Formula & Space group & System & Method & Result & experiment \\
\hline
Ag5CuIn2 & Pmm2 & - & DFT (PBE) & cell parameter a 4.765 angstrom; lattice parameter b 5.928 angstrom; c-axis length 5.170 angstrom; crystallographic density D_x 9.466 g/cm³; average nearest-neighbour interatomic distance 2.911 angstrom; shortest Ag nearest-neighbour distance 2.891 angstrom & - \\
trigonal GaAlAsSb & P3m1 & at a pressure of 1 GPa & DFT (PBEsol) & cell parameter a 4.140 angstrom; c-axis length 27.30 angstrom; crystallographic density D_x 4.809 g/cm³; average nearest-neighbour interatomic distance 2.511 angstrom; shortest As nearest-neighbour distance 2.450 angstrom; longest As–neighbour distance in the first coordination sphere 2.506 angstrom & - \\
rhombohedral NiFe & R3̄m & +1.5% (0001) biaxial strain & DFT (PBEsol) & cell parameter a 2.515 angstrom; c-axis length 12.15 angstrom; crystallographic density D_x 8.578 g/cm³; average nearest-neighbour interatomic distance 2.491 angstrom; shortest Ni nearest-neighbour distance 2.491 angstrom; longest Ni–neighbour distance in the first coordination sphere 2.515 angstrom & unstrained NiFe (tetrataenite, P4/mmm): density 8.28 g/cm³ \\
monoclinic ordered Mg₀.₁₂₅Zn₀.₈₇₅O & C2/m & +1% (001) biaxial strain & DFT (PBEsol) & cell parameter a 10.10 angstrom; lattice parameter b 3.049 angstrom; c-axis length 10.36 angstrom; crystallographic density D_x 6.455 g/cm³; average nearest-neighbour interatomic distance 2.110 angstrom; shortest Mg nearest-neighbour distance 2.104 angstrom & - \\
orthorhombic CuBiH₄ & Cmmm & at a pressure of 4 GPa & PBE+D3(BJ) & cell parameter a 6.011 angstrom; c-axis length 3.130 angstrom; crystallographic density D_x 7.521 g/cm³; average nearest-neighbour interatomic distance 1.752 angstrom; shortest H nearest-neighbour distance 1.611 angstrom; longest H–neighbour distance in the first coordination sphere 2.115 angstrom & - \\
14H-SiC & P3m1 & +0.8% uniaxial strain along [1-100] & DFT (r2SCAN) & cell parameter a 3.095 angstrom; c-axis length 35.21 angstrom; crystallographic density D_x 3.206 g/cm³; average nearest-neighbour interatomic distance 1.887 angstrom; shortest C nearest-neighbour distance 1.887 angstrom; longest C–neighbour distance in the first coordination sphere 1.895 angstrom & unstrained SiC (P3m1): a = 3.08, c = 35.277 Å (diffraction); unstrained SiC (phase not stated): density 3.2 g/cm³ (fibre) \\
orthorhombic Hf₃Ni₂Si₃ & Cmcm & +2.4% (100) biaxial strain & DFT (PBEsol) & cell parameter a 3.735 angstrom; lattice parameter b 9.967 angstrom; c-axis length 13.12 angstrom; crystallographic density D_x 10.03 g/cm³; average nearest-neighbour interatomic distance 2.451 angstrom; shortest Hf nearest-neighbour distance 2.699 angstrom & Hf3Ni2Si3 (Cmcm): a = 3.831, b = 9.862, c = 13.003 Å (diffraction, on the paper's own axes); unstrained Hf3Ni2Si3 (orthorhombic, Cmcm): density 9.97 g/cm³ (X-ray density, X-ray diffraction) \\
hexagonal Ta₂InSnS₄ & P6̄m2 & -0.75% uniaxial strain parallel to [0001] & DFT (PBEsol) & cell parameter a 3.287 angstrom; c-axis length 34.66 angstrom; crystallographic density D_x 7.410 g/cm³; average nearest-neighbour interatomic distance 2.532 angstrom; shortest Sn nearest-neighbour distance 2.759 angstrom; longest Sn–neighbour distance in the first coordination sphere 2.778 angstrom & - \\